DFT results

Compound & Space group & Case & Functional & Remark & Result & experiment \\
\hline
CsSbTe$_{2}$ & R$\bar{3}$m & - & PET-OMAD-S+D3(BJ) (machine-learned potential) & - & lowest optical phonon frequency at Γ (imaginary shown as negative) 50.69 cm⁻¹ & - \\
ringwoodite (Mg$_{2}$SiO$_{4}$) & - & -1.5% uniaxial strain along [111] & DFT (r2SCAN) & - & lowest optical phonon frequency at Γ (imaginary shown as negative) 214.8 cm⁻¹; directionally averaged lattice thermal conductivity κ$_{L}$ at room temperature 37.70 W/(m K); κ$_{L}$ (⊥ c, 300 K) 37.50 W/(m K); lattice thermal conductivity in the c direction at room temperature 38.11 W/(m K); average lattice thermal conductivity of the isotopically pure crystal at room temperature 39.06 W/(m K) & unstrained Mg2SiO4 (forsterite, Pnma): thermal conductivity 5.12 W/(m K), thermal conductivity 5.12 W/(m K) (average over directions), thermal conductivity 5.03 W/(m K) (293 K) \\
Sc2Te & I4/mmm & +3% biaxial strain in the (001) plane & hybrid DFT (HSE06) & - & lowest optical phonon frequency at Γ (imaginary shown as negative) 85.87 cm⁻¹ & - \\
MnSnF$_{6}$ & Fm$\bar{3}$m & - & hybrid DFT (HSE06) & not the ground state; doubtful: two programs disagree under PBEsol & lowest optical phonon frequency at Γ (imaginary shown as negative) -26.71 cm⁻¹ & - \\
LaPd$_{4}$Zn & Cmmm & -4.5% biaxial strain in the (100) plane & PET-OMat-S (machine-learned potential) & - & lowest optical phonon frequency at Γ (imaginary shown as negative) 52.16 cm⁻¹ & - \\
Bi$_{2}$O$_{2}$Se & I4/mmm & +2.4% shear strain between [100] and [001] & DFT (r2SCAN) & - & lowest optical phonon frequency at Γ (imaginary shown as negative) 23.93 cm⁻¹; directionally averaged lattice thermal conductivity κ$_{L}$ at room temperature 1.758 W/(m K); κ$_{L}$ (⊥ c, 300 K) 2.133 W/(m K); lattice thermal conductivity in the c direction at room temperature 1.008 W/(m K); average lattice thermal conductivity of the isotopically pure crystal at room temperature 1.763 W/(m K) & unstrained Bi2O2Se (I4/mmm): thermal conductivity 1 W/(m K) (polycrystal, 295 K, measured total); unstrained Bi2O2Se (I4/mmm): thermal conductivity 1.74 W/(m K) (single crystal, in the basal plane, 300 K, frequency-domain thermoreflectance), thermal conductivity 0.92 W/(m K) (single crystal, along c, 300 K, frequency-domain thermoreflectance) \\
Mg$_{3}$Hf$_{2}$TiIr$_{3}$Al$_{3}$ & Imm2 & +1.5% biaxial strain in the (001) plane, other dimensions held & DFT-PBEsol & - & lowest optical phonon frequency at Γ (imaginary shown as negative) 75.20 cm⁻¹ & - \\
AuPbBi & P3m1 & on the lattice of AuSnBi & DFT (r2SCAN) & - & lowest optical phonon frequency at Γ (imaginary shown as negative) 75.83 cm⁻¹ & - \\
Zn$_{2}$Ga$_{2}$Sn$_{2}$Sb$_{5}$As & C2 & - & DFT-PBEsol & - & lowest optical phonon frequency at Γ (imaginary shown as negative) 38.92 cm⁻¹ & - \\
C$_{2}$MgN$_{2}$S$_{2}$ & P2$_{1}$/c & on the lattice of C2HgN2S2 & r²SCAN+D3(BJ) & - & lowest optical phonon frequency at Γ (imaginary shown as negative) -45.88 cm⁻¹ & - \\
CdGePSb & I2$_{1}$2$_{1}$2$_{1}$ & - & DFT-PBEsol & - & lowest optical phonon frequency at Γ (imaginary shown as negative) 41.16 cm⁻¹ & - \\
RbLiO & F$\bar{4}$3m & - & DFT (LDA) & - & lowest optical phonon frequency at Γ (imaginary shown as negative) 112.4 cm⁻¹ & - \\
MnFeIr2 & I-4m2 & - & DFT (r2SCAN) & - & lowest optical phonon frequency at Γ (imaginary shown as negative) 119.5 cm⁻¹ & - \\
Heusler MnCo$_{2}$Ge & - & at 2.5 GPa & DFT (r2SCAN) & - & lowest optical phonon frequency at Γ (imaginary shown as negative) 228.0 cm⁻¹ & - \\
Ti4InGa & C2/m & - & MACE-MPA-0 (machine-learned potential) & - & lowest optical phonon frequency at Γ (imaginary shown as negative) 78.39 cm⁻¹ & - \\
Mg$_{2}$In$_{3}$GaO$_{8}$ & R$\bar{3}$m & -3.6% biaxial strain in the (11-20) plane, other dimensions held & DFT-PBEsol & - & lowest optical phonon frequency at Γ (imaginary shown as negative) 77.09 cm⁻¹; mean clamped-ion dielectric constant 3.898; directionally averaged long-wavelength refractive index 1.974 & - \\
CoGe2 & Cmce & +3.6% shear strain between [001] and [100] & DFT-PBEsol & - & lowest optical phonon frequency at Γ (imaginary shown as negative) 110.0 cm⁻¹ & - \\
SrYScTe$_{4}$ & P2/m & +1.6% biaxial strain in the (001) plane & DFT (r2SCAN) & - & lowest optical phonon frequency at Γ (imaginary shown as negative) 49.13 cm⁻¹ & - \\
K3Ag3P2 & R-3m & on the lattice of K3Ag3As2 & DFT-PBEsol & - & lowest optical phonon frequency at Γ (imaginary shown as negative) 59.44 cm⁻¹ & - \\
ScTi$_{2}$RuN & I4/mcm & - & DFT-PBEsol & - & lowest optical phonon frequency at Γ (imaginary shown as negative) -43.00 cm⁻¹ & - \\
iron pyrite (FeS$_{2}$) & - & at 10 GPa & DFT-PBEsol & - & lowest optical phonon frequency at Γ (imaginary shown as negative) 233.8 cm⁻¹; directionally averaged lattice thermal conductivity κ$_{L}$ at room temperature 71.56 W/(m K); average lattice thermal conductivity of the isotopically pure crystal at room temperature 78.61 W/(m K) & FeS2 (Pa-3) at ambient pressure: thermal conductivity 38 W/(m K) (273 K) \\
YPdAs & F$\bar{4}$3m & on the lattice of YPdSb & DFT-PBEsol & - & lowest optical phonon frequency at Γ (imaginary shown as negative) 115.0 cm⁻¹ & - \\
Nb$_{2}$W$_{3}$Mo$_{4}$ & P$\bar{3}$m1 & +1% biaxial strain in the (0001) plane, other dimensions held & DFT-PBEsol & - & lowest optical phonon frequency at Γ (imaginary shown as negative) 115.8 cm⁻¹ & - \\
Au$_{2}$AgGa & R$\bar{3}$m & - & DFT-PBEsol & - & lowest optical phonon frequency at Γ (imaginary shown as negative) 40.05 cm⁻¹ & - \\